Calculated properties

Cd2HfO6Ti (space group R3) (-1% equibiaxial strain in (0001)) was studied in PBEsol, where its (0001) out-of-plane strain equals 1.176 %.
GaInS2 (space group P-6m2) was studied in optB88-vdW, where its heat of formation equals -0.73 eV per atom.
Within SevenNet-0 (machine-learned potential), Hf3N4Zr (space group Cmmm) (+2% equibiaxial strain in (001)) is found to have a volume of 12.1 Å^3/atom.
AlSb (+1.6% [110] uniaxial strain) was studied in PBE+D3(BJ), where its calculated bandgap energy equals 1.08 eV. In experiments on unstrained AlSb (F-43m), the band gap is 1.6 eV (300 K).
CrS2 (space group Fd-3m) (-3% equibiaxial strain in (001)) was studied in PBEsol, where its net spin moment equals 0.67 μB/atom.
Ge2Se3Sn (space group C2/m) (+2.25% equibiaxial strain in (010)) was studied in PBE, where its volume equals 25.3 Å^3/atom.
A sheet of Sn2PtS4Se2 (+1.6% biaxial strain in its plane) was studied in PET-MAD-S 1.6 (machine-learned potential) (remark: without LO-TO splitting), where its highest optical phonon frequency at Γ equals 310 1/cm.
FeS (space group P4/nmm) was studied in LDA (remark: doubtful: it includes the strain energy of another functional's geometry), where its ΔE relative to P63/mmc equals -165.7 meV/atom.
H2Na5P6Sb5 (space group Cm) was studied in PBEsol+D3(BJ), where its effective mass of electrons equals 0.45 m_0.
Within PBE, CuInO2 (space group P63/mmc) (fixed CuScO2 cell) is found to have a calculated bandgap energy of 0.74 eV.
Within MACE-MPA-0 (machine-learned potential), cubic spinel In2S4Zn is found to have a volume of 22.0 Å^3/atom. Measurements on it find a volume of 21.21 Å³/atom (diffraction).
BN (space group P63/mmc) (starting from the NiAs-type structure) was studied in HSE06, where its calculated minimum vertical band gap equals 6.455 eV. Experimentally, BN (hexagonal (h-BN), P63/mmc) has a smallest direct gap of 6.45 eV (film, doped, 300 K, photocurrent excitation spectroscopy).